First-principles data

C<sub>4</sub>H<sub>6</sub>N<sub>4</sub>O<sub>3</sub>S<sub>2</sub> (P-1, #2) was studied in r2SCAN+D3(BJ), where its electron band mass equals 2.94 m_e.

Within WC, ZnWO<sub>4</sub> (P2/c, #13) is found to have an electron band mass of 1.37 m_e.

Within rVV10, C<sub>6</sub>H<sub>4</sub>N<sub>2</sub>O<sub>4</sub> (P2<sub>1</sub>/c, #14) (1.5 GPa) (remark: doubtful) is found to have an electron band mass of 2.75 m_e.

C<sub>4</sub>H<sub>9</sub>NO<sub>4</sub>Se (Pc, #7) (3 GPa) was studied in DFT (LDA) (remark: doubtful), where its electron band mass equals 2.93 m_e.

MgHgS2 (C2/c) was studied in DFT (r2SCAN) (remark: doubtful), where its electron band mass equals 0.30 m_e.

C<sub>2</sub>HgN<sub>2</sub>Se<sub>2</sub> (P2<sub>1</sub>/c, #14) was studied in rVV10, where its electron band mass equals 0.98 m_e.

SrPbSn<sub>2</sub>O<sub>6</sub> (P4/nbm, #125) was studied in revTPSS, where its electron band mass equals 0.47 m_e.

BaSr<sub>2</sub>Sc<sub>4</sub>O<sub>9</sub> (R-3m, #166) was studied in WC, where its electron band mass equals 0.60 m_e.

Within hybrid DFT (HSE06), Sr<sub>2</sub>ScIn<sub>3</sub>O<sub>8</sub> (R-3m, #166) (lattice fixed to that of Sr<sub>2</sub>In<sub>3</sub>GaO<sub>8</sub>) is found to have an electron band mass of 0.34 m_e.

SrPb<sub>2</sub>Te<sub>3</sub> (P-3m1, #164) was studied in hybrid DFT (HSE06), where its electron band mass equals 0.19 m_e.

CsCuF6 (R-3) (+0.5% biaxial strain in the (10-10) plane) was studied in DFT (r2SCAN) (remark: doubtful), where its electron band mass equals 3.84 m_e.

PbMg<sub>4</sub>S<sub>3</sub>Se<sub>2</sub> (Imm2, #44) was studied in hybrid DFT (HSE06), where its electron band mass equals 1.18 m_e.

SiO<sub>2</sub> (Ama2, #40) (4 GPa) was studied in DFT (r2SCAN), where its electron band mass equals 0.52 m_e. Experimentally, SiO2 (amorphous) has an electron mass of 0.5 m_e (film, tunnelling effective mass, thermally grown thin oxide, Fowler-Nordheim tunnelling).

Within MGGAC, Na<sub>2</sub>Ta<sub>2</sub>Se<sub>3</sub>S (P3m1, #156) ((0001)-plane biaxial strain: -2%) is found to have an electron band mass of 0.47 m_e.

Within DFT-PBEsol, CaIn<sub>2</sub>Se<sub>4</sub> (P-42m, #111) is found to have an electron band mass of 0.18 m_e.

Within DFT (LDA), Hf<sub>2</sub>ZrSiO<sub>8</sub> (P-42m, #111) is found to have an electron band mass of 2.09 m_e.

NO<sub>2</sub> (P-1, #2) (3 GPa) was studied in rVV10 (remark: doubtful), where its electron band mass equals 1.83 m_e.

PbMgS<sub>2</sub> (P3m1, #156) (8 GPa) was studied in optB86b-vdW, where its electron band mass equals 0.49 m_e.

Rb₃KZn₂Pb₂ (#6) (-2.25% biaxial (001) strain at constant perpendicular cell length) was studied in DFT (r2SCAN), where its electron band mass equals 0.50 m_e.

Mg<sub>2</sub>BeCd<sub>3</sub>Se<sub>6</sub> (P3m1, #156) was studied in hybrid DFT (HSE06), where its electron band mass equals 0.17 m_e.

ScNbO<sub>4</sub> (Cmmm, #65) (uniaxial strain ε = +0.8% along [100]) was studied in DFT-PBEsol, where its electron band mass equals 0.81 m_e.

Within DFT (r2SCAN), Na2SrSiSe4 (I-42m) is found to have an electron band mass of 0.46 m_e.

Within hybrid DFT (HSE06), CsAgZnSe<sub>2</sub> (Cmme, #67) is found to have an electron band mass of 0.26 m_e.

K<sub>2</sub>AgAuSe<sub>2</sub> (C2/m, #12) was studied in EV93 (remark: doubtful: the result may have an error that comes from the set-up or the analysis), where its electron band mass equals 0.60 m_e.

Within r2SCAN+D3(BJ), montroydite (HgO) (Pnma) (+1.5% uniaxial strain along [100], other dimensions held) is found to have an electron band mass of 1.37 m_e.

Within HLE17, Ga<sub>5</sub>P<sub>2</sub>AsSb<sub>2</sub> (Imm2, #44) is found to have an electron band mass of 0.04 m_e.

Within DFT (LDA), SrTiO3 (P4mm) (on the lattice of BaTiO3) is found to have an electron band mass of 0.59 m_e. Experimentally, SrTiO3 (Pm-3m) has an electron mass of 1.5 mₑ (a cyclotron mass, at a low temperature, by quantum oscillations, on electron-doped single crystals).

GaB<sub>3</sub>N<sub>4</sub> (Imm2, #44) was studied in rev-vdW-DF2, where its electron band mass equals 0.58 m_e.

BaMgAg<sub>2</sub>V<sub>2</sub>O<sub>8</sub> (P-3, #147) was studied in TASK (remark: doubtful), where its electron band mass equals 4.59 m_e.

Cu<sub>2</sub>MnHfS<sub>4</sub> (I-42m, #121) ((010)-plane biaxial strain: +1%) was studied in DFT-PBEsol, where its electron band mass equals 0.94 m_e.

K2MnS2 (Ibam) (-1.5% uniaxial strain along [100]) was studied in DFT (r2SCAN) (remark: doubtful), where its electron band mass equals 3.28 m_e.

Within r2SCAN+D3(BJ), C<sub>8</sub>H<sub>18</sub>N<sub>2</sub>O<sub>4</sub> (C2/m, #12) (remark: doubtful) is found to have an electron band mass of 2.14 m_e.